DFT results

According to SG4, Pt2SSe (P-4m2) (-1% uniaxial strain along [110]) has an atomic volume of 19.6 Å³ per atom.
At the TASK level, WTaS3Te (P3m1) (under uniaxial strain of +3% in the [1-100] direction, other dimensions fixed) shows a N(E) within ~0.2 eV of E_F of 0.405 states/eV per atom.
According to r²SCAN, CsRbLi2BrCl3 (Cm) (remark: without LO-TO splitting) has an ω_max(Γ) of 361 cm-1.
At the r²SCAN level, VPb2Cl6 (C2/m) shows an electron effective mass of 1.01 m0.
According to PBEsol, Bi2Ag3Rb2Fr (R-3m) has a theoretical direct gap E_g,dir of 1.156 eV.
According to HISS, FeSb2 (I4/mcm) (remark: doubtful; without LO-TO splitting) has an ω_max(Γ) of 157 cm-1. When FeSb2 (orthorhombic Pnnm) is measured, the highest zone-centre phonon is 269 cm⁻¹ (single crystal, 295 K, polarized infrared reflectance).
According to LDA, Pt2S3Te (P3m1) has a N(E) within ~0.2 eV of E_F of 0.224 states/eV per atom.
At the HSE06 level, InAgSTe (Cc) shows a theoretical direct gap E_g,dir of 1.155 eV.
According to AM05, Nb4SnGe5 (R3m) (remark: doubtful: it includes the strain energy of another functional's geometry) has a formation energy from the elements of 0.05 eV/atom.
At the HISS level, Cu4ScMg (F-43m) shows an atomic volume of 14.8 Å³ per atom.
According to r²SCAN, Zn2LaBaSi2 (P-3m1) has a N(E) within ~0.2 eV of E_F of 0.530 states/eV per atom, an intraband plasma frequency ω_p (isotropic average) of 2.408 eV, an ω_p (basal plane) of 2.836 eV, an unscreened plasma frequency along c of 1.146 eV, a direction-averaged ρλ of 27.71 10⁻¹⁶ Ω m² and an in-plane ρλ product of 20.86 10⁻¹⁶ Ω m².
At the PET-MAD-S 1.6 (machine-learned potential) level, Sc3Ti3Ru2Al4 (I4/mmm) (+2.25% shear strain between [100] and [001]) (remark: without LO-TO splitting) shows an ω_max(Γ) of 343 cm-1.
According to PBEsol, SnCaAgNaS4 (I-4) has a theoretical bandgap of 1.53 eV.
According to r²SCAN, AlSb (F-43m) (-1% uniaxial strain along [110]) has an atomic volume of 29.4 Å³ per atom. As measured, unstrained AlSb (F-43m) has a volume of 28.86 Å³/atom (diffraction).
At the PBEsol level, GaBiF6 (R-3) (biaxially strained by -0.5% in the (11-20) plane) (remark: without LO-TO splitting) shows an ω_max(Γ) of 573 cm-1.
According to PBEsol, VWTa2C4 (Amm2) has a θ_D^el of 546.0 K.
At the PBEsol+SOC level, IrNi (Pm-3m) (on the lattice of IrAl) shows a N(E) within ~0.2 eV of E_F of 1.462 states/eV per atom and a highest spin moment of any atom of 0.000 μ_B.
At the SCAN level, Fe4Y2Si3Ge (Amm2) (biaxially strained by +2.4% in the (001) plane) shows a N(E) within ~0.2 eV of E_F of 0.681 states/eV per atom.
At the evGW0@r2SCAN level, Ga2InBP4 (R3m) (biaxially strained by +1% in the (0001) plane) shows a theoretical direct gap E_g,dir of 0.920 eV.
At the HSE06 level, InAl3P2Sb2 (Cm) (+0.75% shear strain between [010] and [001]) shows a frequency of the lowest Γ-point optical mode (negative values denote imaginary frequencies) of 49.56 cm-1.
At the revPBE0 level, AlGa2In2N5 (R3m) shows a theoretical direct gap E_g,dir of 2.284 eV.
At the r²SCAN level, Ru5W3 (P-6m2) shows a density of 15.21 g/cm³, an average nearest-neighbor distance of 2.702 Å, an a-axis lattice constant of 2.752 Å, a lattice parameter c of 17.59 Å and a mean distance d_avg of the 12 nearest atoms from the W site of 2.744 Å.
At the PBEsol level, CuNiSn4 (P4/mmm) (remark: without LO-TO splitting) shows an ω_max(Γ) of 173 cm-1.
At the PBEsol level, Cu2LiBa (R3m) shows a direction-averaged ρλ of 16.70 10⁻¹⁶ Ω m², an in-plane ρλ product of 14.53 10⁻¹⁶ Ω m², a c-axis resistivity–mean free path product of 23.83 10⁻¹⁶ Ω m², a Poisson's ratio (Hill) of 0.349, an isotropic aggregate V_P of 3.088 km/s and an aggregate shear-wave velocity V_S of 1.488 km/s.
At the r²SCAN level, WNi3 (Pm-3m) shows a formation energy from the elements of 0.16 eV/atom.
At the PET-OMAD-S (machine-learned potential) level, Mo6GaGe (Pm-3) shows an aggregate shear-wave velocity V_S of 3.491 km/s and a θ_D^el of 471.6 K.
According to PBEsol, TaVPt6 (Cmmm) (+2.4% biaxial strain in the (001) plane) (remark: without LO-TO splitting) has an ω_max(Γ) of 198 cm-1.
At the WC level, Ga2Se2Te (I4_1md) (remark: doubtful: it includes the strain energy of another functional's geometry) shows a formation energy from the elements of -0.47 eV/atom.
According to PBEsol, Na2RbP (Fm-3m) has a directional harmonic mean hole mass ⟨1/m_h*⟩⁻¹ of 0.272 m0, a Voigt–Reuss–Hill shear modulus of 10.81 GPa, a Young's modulus E in the Hill approximation of 28.18 GPa, a C11 of 43.62 GPa and a C12 of 14.11 GPa.
At the SCAN level, BaSr2Ca3As6 (R32) shows a formation energy from the elements of -1.25 eV/atom.
According to PBEsol, NiCs2F5 (P4/mmm) (-3.6% [001] uniaxial strain) has an atomic volume of 20.2 Å³ per atom.
According to HSE06, CuNiN (P4/nmm) (at a pressure of 12 GPa) (remark: doubtful: it relaxed to a cell whose proportions differ from the given one's by over 8%) has a frequency of the lowest Γ-point optical mode (negative values denote imaginary frequencies) of 33.95 cm-1.